Simulation summary

crystal; symmetry; case; functional; calculated direct band gap [eV]; experiment
PbSiCl6; C2; -; RPBE+D3; 3.728; -
Ga4AsP3; P-43m; +2.4% uniaxial strain along [110]; PBE+D4; 1.111; -
Ti3GeO8; P4/mmm; -; PBE; 0.234; -
ordered Hf0.25Zr0.75O2; Amm2; -; HSE06@PBE; 6.273; -
YAlGa2N4; I-4; -1.6% uniaxial strain along [001]; HSE06@PBE; 3.700; -
NbVO5; Cm; +0.8% biaxial strain in the (001) plane; rSCAN; 2.080; -
WMoTe4; P-6m2; -1.6% biaxial strain in the (0001) plane; HSE06@PBE; 1.617; -
SrCaTi2O6; P4/mmm; -; PBE; 2.117; -
Cs2Al2SO3; R-3m; biaxially strained by +1.5% in the (0001) plane; GLLB-SC; 6.391; -
Mg2Cd2SSeTe2; Pmm2; biaxially strained by -0.5% in the (001) plane; rSCAN; 1.560; -
Na6LiAgS4; C2/m; -; WC; 2.554; -
rutile GeO2; -; biaxially strained by +2.4% in the (001) plane; r2SCAN; 2.018; unstrained GeO2 (rutile, P42/mnm): band gap = 4.6 eV (single crystal, spectroscopic ellipsometry)
SrHfCO; R3m; -; PBEsol; 0.741; -
Ge4SSe2Te; Pm; -; GW (G0W0@PBE); 1.114; -
BaSrZr2O6; Amm2; -; RPBE; 3.579; -
InAlO3; C2/m; -; HSE06@PBE; 4.398; -
LiNbO2S; Cc; -; r2SCAN; 1.165; -
LuAlTa2O8; P2; -; r2SCAN; 4.442; -
BaC2; C2/c; -; HSE06@PBE; 3.384; -
beta-Si3N4; P63/m; +1.5% uniaxial strain along [0001]; WC; 4.183; unstrained Si3N4 (cubic spinel, Fd-3m): band gap = 4.8 eV (powder, soft X-ray absorption and emission spectroscopy)
SnSi5Ge6; Pm; -; PBE; 0.317; -
LaGaO3; Pm-3m; -; GW (G0W0@PBE); 4.499; LaGaO3 (Pnma): band gap = 4.4 eV
ordered MgSe0.25Te0.75; P-4m2; +1.5% equibiaxial strain in (100), other strain components zero; HSE06@PBE; 2.841; -
ordered InSe0.75S0.25; P3m1; biaxially strained by -1% in the (0001) plane; HSE06; 1.371; -